crystal  space group  case  measured  theory  result
PZT 50/50  No. 25  pressure: 5 GPa  -  DFT-r2SCAN  lattice constant a 4.002 Å; unit cell dimension b 7.924 Å; c-axis lattice parameter 4.185 Å; ρ 8.126 g/cm^3; mean nearest-neighbor separation 2.035 Å; shortest Zr–X distance (X in the first shell) 1.965 Å
KBiS2  R-3m  -  a = 4.13, c = 22.095 Å (293 K, synchrotron powder diffraction)  DFT-PBE  lattice constant a 4.157 Å; c-axis lattice parameter 22.36 Å; ρ 4.647 g/cm^3; mean nearest-neighbor separation 2.959 Å
InAlAsSb  No. 156  -  -  DFT-PBEsol  lattice constant a 4.295 Å; c-axis lattice parameter 7.136 Å; ρ 4.930 g/cm^3; mean nearest-neighbor separation 2.611 Å; shortest Al–X distance (X in the first shell) 2.569 Å; distance from Al to its farthest first-shell neighbor 2.668 Å
W<sub>3</sub>MoO<sub>12</sub>  No. 107  pressure: 3 GPa  -  DFT-PBEsol  lattice constant a 7.496 Å; c-axis lattice parameter 7.801 Å; ρ 6.361 g/cm^3; mean nearest-neighbor separation 1.822 Å; shortest Mo–X distance (X in the first shell) 1.734 Å; distance from Mo to its farthest first-shell neighbor 1.885 Å
Zr<sub>2</sub>TiC  No. 194  +0.8% equibiaxial strain in (0001)  -  DFT-PBEsol  lattice constant a 3.244 Å; c-axis lattice parameter 14.97 Å; ρ 5.896 g/cm^3; mean nearest-neighbor separation 2.482 Å; shortest Zr–X distance (X in the first shell) 2.286 Å; distance from Zr to its farthest first-shell neighbor 2.286 Å
Tl<sub>5</sub>RbCl<sub>5</sub>Br  No. 47  -2.4% equibiaxial strain in (001)  -  DFT-PBE  lattice constant a 4.545 Å; unit cell dimension b 6.477 Å; c-axis lattice parameter 14.32 Å; ρ 5.376 g/cm^3; mean nearest-neighbor separation 3.239 Å; shortest Rb–X distance (X in the first shell) 3.239 Å
LuAuGe  P63mc  -1% uniaxial strain along [0001]  unstrained LuAuGe (P63mc): a = 4.377, c = 7.117 Å (single crystal, 295 K, single-crystal X-ray diffraction)  DFT-PBE  lattice constant a 4.457 Å; c-axis lattice parameter 7.099 Å; ρ 12.09 g/cm^3; mean nearest-neighbor separation 2.752 Å; shortest Lu–X distance (X in the first shell) 2.943 Å; distance from Lu to its farthest first-shell neighbor 3.549 Å
Ru<sub>2</sub>Si  No. 62  +1% equibiaxial strain in (100)  unstrained Ru2Si (orthorhombic, Pnma): density 9.75 g/cm³  DFT-r2SCAN  lattice constant a 5.214 Å; unit cell dimension b 4.047 Å; c-axis lattice parameter 7.462 Å; ρ 9.712 g/cm^3; mean nearest-neighbor separation 2.460 Å; shortest Ru–X distance (X in the first shell) 2.460 Å
CsCl-type MnHg  -  -1.5% equibiaxial strain in (111)  unstrained MnHg (α, CsCl type, Pm-3m): a = 3.318 Å  DFT-PBE  lattice constant a 3.287 Å; ρ 11.96 g/cm^3; mean nearest-neighbor separation 2.831 Å; shortest Mn–X distance (X in the first shell) 2.831 Å; distance from Mn to its farthest first-shell neighbor 2.893 Å; (111) out-of-plane strain 0.953 %
tin telluride  No. 63  -  SnTe (cubic, Fm-3m): density 6.45 g/cm³  rev-vdW-DF2  lattice constant a 4.513 Å; unit cell dimension b 12.37 Å; c-axis lattice parameter 4.562 Å; ρ 6.423 g/cm^3; mean nearest-neighbor separation 2.944 Å; d<sub>min</sub>(Sn–any atom) 2.944 Å
ScLuAl<sub>2</sub>O<sub>6</sub>  No. 51  -  -  DFT-PBE  lattice constant a 7.493 Å; unit cell dimension b 5.187 Å; c-axis lattice parameter 5.118 Å; ρ 6.175 g/cm^3; mean nearest-neighbor separation 1.942 Å; shortest O–X distance (X in the first shell) 1.877 Å
AlBNAs  No. 160  pressure: 1 GPa  -  r²SCAN+rVV10  lattice constant a 2.978 Å; c-axis lattice parameter 39.35 Å; ρ 4.178 g/cm^3; mean nearest-neighbor separation 1.880 Å; shortest Al–X distance (X in the first shell) 1.826 Å; distance from Al to its farthest first-shell neighbor 1.924 Å
Hf<sub>2</sub>WMo<sub>3</sub>N<sub>6</sub>  No. 156  pressure: 4 GPa  -  DFT-r2SCAN  lattice constant a 2.899 Å; c-axis lattice parameter 17.23 Å; ρ 12.08 g/cm^3; mean nearest-neighbor separation 2.193 Å; shortest N–X distance (X in the first shell) 2.168 Å; distance from N to its farthest first-shell neighbor 2.257 Å
AgSbCl4  C2/m  -  -  PBE+D3(BJ)  lattice constant a 11.83 Å; unit cell dimension b 3.943 Å; c-axis lattice parameter 6.990 Å; ρ 3.834 g/cm^3; mean nearest-neighbor separation 2.672 Å; β (conventional cell) 99.36 deg
Sn2GeSi  R3m  -  -  DFT-PBE  lattice constant a 4.310 Å; c-axis lattice parameter 21.63 Å; ρ 4.842 g/cm^3; mean nearest-neighbor separation 2.616 Å; shortest Ge–X distance (X in the first shell) 2.582 Å; distance from Ge to its farthest first-shell neighbor 2.685 Å
W<sub>2</sub>CoNi  No. 47  -  -  DFT-PBE  lattice constant a 2.665 Å; unit cell dimension b 3.741 Å; c-axis lattice parameter 5.329 Å; ρ 15.17 g/cm^3; mean nearest-neighbor separation 2.645 Å
Al<sub>2</sub>B<sub>4</sub>N<sub>5</sub>P  No. 8  -  -  r²SCAN+rVV10  lattice constant a 14.54 Å; unit cell dimension b 2.574 Å; c-axis lattice parameter 8.326 Å; ρ 2.289 g/cm^3; mean nearest-neighbor separation 1.545 Å; β (conventional cell) 112.6 deg
SnGeSi6  P-42m  at 2 GPa  -  DFT-PBE  lattice constant a 5.599 Å; c-axis lattice parameter 5.605 Å; ρ 3.401 g/cm^3; mean nearest-neighbor separation 2.402 Å; shortest Sn–X distance (X in the first shell) 2.533 Å; distance from Sn to its farthest first-shell neighbor 2.533 Å
fluorite calcium fluoride  -  -  a = 5.463 Å (fluorite), density 3.18 g/cm³ (natural)  DFT-PBEsol  lattice constant a 5.421 Å; ρ 3.256 g/cm^3; mean nearest-neighbor separation 2.347 Å; d<sub>min</sub>(Ca–any atom) 2.347 Å
PbZnTe<sub>2</sub>  -  two-dimensional structure  -  DFT-PBE  lattice constant a 4.389 Å; mean nearest-neighbor separation 2.811 Å; thickness t measured between outermost atomic centres 5.261 Å; shortest Te–X distance (X in the first shell) 2.606 Å; distance from Te to its farthest first-shell neighbor 3.020 Å
WMoSi4  C2/m  +1.5% uniaxial strain along [001]  -  DFT-PBEsol  lattice constant a 8.454 Å; unit cell dimension b 3.186 Å; c-axis lattice parameter 6.492 Å; ρ 8.066 g/cm^3; mean nearest-neighbor separation 2.590 Å; shortest Mo–X distance (X in the first shell) 2.612 Å
indium monosulfide  No. 12  -  InS (Pnnm): density 5.18 g/cm³  PBE+D3(BJ)  lattice constant a 11.67 Å; unit cell dimension b 3.969 Å; c-axis lattice parameter 4.244 Å; ρ 5.314 g/cm^3; mean nearest-neighbor separation 2.550 Å; β (conventional cell) 111.0 deg
bismuth oxide  No. 43  -1% equibiaxial strain in (010)  unstrained Bi2O3 (bismite, P21/c): density 9 g/cm³  DFT-PBEsol  lattice constant a 10.75 Å; unit cell dimension b 17.09 Å; c-axis lattice parameter 3.518 Å; ρ 9.574 g/cm^3; distance from O to its farthest first-shell neighbor 2.254 Å; (010) out-of-plane strain 0.814 %
LaNiSi  No. 109  -1.5% equibiaxial strain in (001)  unstrained LaNiSi (I41md): a = 4.18, c = 14.078 Å (powder XRD)  DFT-r2SCAN  lattice constant a 4.126 Å; c-axis lattice parameter 14.14 Å; ρ 6.226 g/cm^3; mean nearest-neighbor separation 2.607 Å; shortest Si–X distance (X in the first shell) 2.365 Å; distance from Si to its farthest first-shell neighbor 2.380 Å